Calculated properties

| Crystal | Symmetry | Case | experiment | Theory | Remark | Calculated band-gap energy [eV] |
|---|---|---|---|---|---|---|
| CuAg7P4 | P-43m | - | - | HSE06 hybrid DFT | - | 0.0 |
| PtTe5 | Cmmm | - | - | HSE06 hybrid DFT | - | 0.0 |
| Be4TeO3 | P-43m | - | - | HSE06 hybrid DFT | - | 0.6 |
| Au3AgNi2 | P4/mmm | - | - | HSE06 hybrid DFT | doubtful: the cell isn't fully relaxed | 0.0 |
| Na4Be4AsP3 | I4mm | - | - | r²SCAN-L | - | 1.8 |
| LuOF | Pnma | - | - | HSE06 hybrid DFT | - | 7.1 |
| MgSn5 | R32 | - | - | HSE06 hybrid DFT | - | 0.0 |
| LaY3Pd4O10 | Pm | (001)-plane biaxial strain: +1.2% | - | HSE06 hybrid DFT | - | 2.8 |
| AgInSn | P63mc | - | - | HSE06 hybrid DFT | - | 0.0 |
| Pt2ZrS4Te2 | P3m1 | - | - | r²SCAN+rVV10 | - | 0.0 |
| chalcopyrite AgInS2 | - | - | band gap 1.9 eV (chalcopyrite) | GW (G0W0 from r²SCAN) | - | 1.4 |
| La3SnO | Pm-3m | (001)-plane biaxial strain: +1.6% | - | HSE06 hybrid DFT | - | 0.0 |
| Mo3S3Se2Te | P3m1 | - | - | LDA (VWN) | - | 0.0 |
| Na2CaSnSTe3 | Cm | +3% (100) biaxial strain, out-of-plane dimension fixed | - | HSE06 hybrid DFT | - | 1.7 |
| LaNaOS | P4/nmm | - | - | DD-RSH-CAM+SOC | - | 4.9 |
| Ca2ZrPbO6 | R3 | - | - | HSE06 hybrid DFT | - | 4.0 |
| Ni6GeSi2 | P-6 | fixed Pd6GeSi2 cell | - | DFT (PBEsol) | - | 0.0 |
| SiSbTe3 | P21/m | - | SiSbTe3 (R-3): band gap 0.6 eV (powder, optical absorption edge) | HSE12+SOC | - | 0.0 |
| K2TlAsCl6 | R3 | - | - | r²SCAN+D4 | - | 2.5 |
| SrLaPS | R3m | - | - | HSE06 hybrid DFT | - | 1.5 |
| W2RhNi | Pmm2 | - | - | HSE06 hybrid DFT | - | 0.0 |
| Y2SiS | I41/amd | - | - | HSE06 hybrid DFT | - | 0.0 |
| Al4NP2As | P-4m2 | fixed Ga4NP2As cell | - | evGW@r²SCAN | - | 2.0 |
| CsSiSe3 | P-1 | - | - | TASK | - | 2.2 |
| Ag2ZnPbS4 | I-4 | (001)-plane biaxial strain: -1.5% | - | HSE06 hybrid DFT | - | 0.8 |
| Na3CdH5 | I4/mcm | - | - | HSE06 hybrid DFT | - | 4.0 |
| body-centered cubic Na | - | -2.25% (111) biaxial strain, out-of-plane dimension fixed | unstrained Na (bcc, Im-3m): band gap 0 eV (a metal, no gap) | HISS | - | 0.0 |
| WCuAl | Fmmm | - | - | HSE06 hybrid DFT | - | 0.0 |
| Rb2Li2CaZnSe4 | C222 | +3.38% [010]/[001] shear strain | - | PBE0 | - | 3.7 |
| MgCdTe2 | P-4m2 | - | - | r²SCANh | - | 2.5 |
| SrAlInSnO6 | R3 | - | - | HSE06 hybrid DFT | - | 4.5 |
| Al4GeO8 | C2/m | -1% uniaxial strain along [100] | - | optB88-vdW | - | 4.1 |